{"formula": "Al3NP2", "case": "ultrathin sheet", "xc": "RPBE", "ionization energy [eV]": 4.70}
{"formula": "cubic GeO3Zr", "sg": "Pm-3m, No. 221", "xc": "PBE", "lowest optical phonon frequency at Γ (imaginary shown as negative) [cm-1]": -231.6}
{"formula": "rhombohedral BiSb", "sg": "R3m, No. 160", "case": "+3% (11-20) biaxial strain", "xc": "PBEsol", "strain component in the direction normal to (11-20) [%]": -1.829}
{"formula": "rhombohedral Cr3FeS8", "sg": "R-3, No. 148", "xc": "PBEsol", "calculated electronic band gap [eV]": 0.00}
{"formula": "HfSnO4", "sg": "Cmmm", "xc": "PBEsol", "theoretical density [g/cm3]": 8.122, "average nearest-neighbour interatomic distance [angstrom]": 2.073, "lattice parameter a [angstrom]": 6.774, "unit-cell parameter b [angstrom]": 6.825, "c-axis lattice parameter [angstrom]": 3.195, "average of the 6 shortest interatomic distances from the Hf site [angstrom]": 2.072}
{"formula": "tetragonal BiNa3O4", "sg": "I-42m, No. 121", "xc": "PBE", "theoretical density [g/cm3]": 4.024, "average nearest-neighbour interatomic distance [angstrom]": 2.145, "lattice parameter a [angstrom]": 5.244, "c-axis lattice parameter [angstrom]": 10.27, "average of the 4 shortest interatomic distances from the Bi site [angstrom]": 2.028}
{"formula": "orthorhombic Hf3MoN4", "sg": "Pmn2_1, No. 31", "case": "uniaxially strained by +0.8% along [001]", "xc": "PET-MAD-S 1.6 (machine-learned potential)", "ΔE vs. the undeformed cell [meV/atom]": 0.950, "uniaxial stress σ (positive in tension) [GPa]": 3.494}
{"formula": "orthorhombic AuInSTe", "sg": "I2_12_12_1, No. 24", "xc": "rev-vdW-DF2", "V/N [Å³/atom]": 29.0}
{"formula": "Hf2O7Y2 pyrochlore", "xc": "PBE", "lattice parameter a [angstrom]": 10.50, "theoretical density [g/cm3]": 7.418, "average nearest-neighbour interatomic distance [angstrom]": 2.128, "shortest Y–neighbor distance in the first coordination shell [angstrom]": 2.274, "longest Y bond length in the first coordination shell [angstrom]": 2.520}
{"formula": "SrTiO3", "sg": "P4mm", "xc": "PBE0", "calculated lowest direct bandgap [eV]": 4.444, "measured": "SrTiO3 (perovskite, Pm-3m): smallest direct gap = 3.75 eV (ellipsometry)"}
{"formula": "LiNiP2O7", "sg": "C2", "case": "+0.8% biaxial strain in the (100) plane", "xc": "SevenNet-0 (machine-learned potential)", "V/N [Å³/atom]": 11.1}
{"formula": "AuAg", "sg": "P-6m2", "xc": "PBE", "heat of formation [eV atom⁻¹]": -0.04, "measured": "Ag0.5Au0.5 (alloy, Fm-3m): formation enthalpy = -0.95 kcal/mol (solid solution)"}
{"formula": "orthorhombic AuCoLaZr", "sg": "Amm2, No. 38", "xc": "r2SCAN", "DOS near EF (about ±0.2 eV) [states/eV per atom]": 0.807, "mean carrier speed at the Fermi energy [10⁵ m/s]": 3.587}
{"formula": "fcc Zr", "xc": "LDA", "DOS near EF (about ±0.2 eV) [states/eV per atom]": 1.534, "mean carrier speed at the Fermi energy [10⁵ m/s]": 4.799}
{"formula": "FeCo7", "sg": "P4/mmm", "case": "-0.5% uniaxial strain along [100]", "xc": "PBE", "DOS near EF (about ±0.2 eV) [states/eV per atom]": 1.071, "electron spin polarization in an energy window around EF [%]": -64.84, "highest spin moment of any atom [μ_B]": 2.571}
{"formula": "orthorhombic Ba3HfO9Ti2", "sg": "Pmm2, No. 25", "xc": "RPBE", "remark": "doubtful: it includes the strain energy of another functional's geometry", "heat of formation [eV atom⁻¹]": -2.94}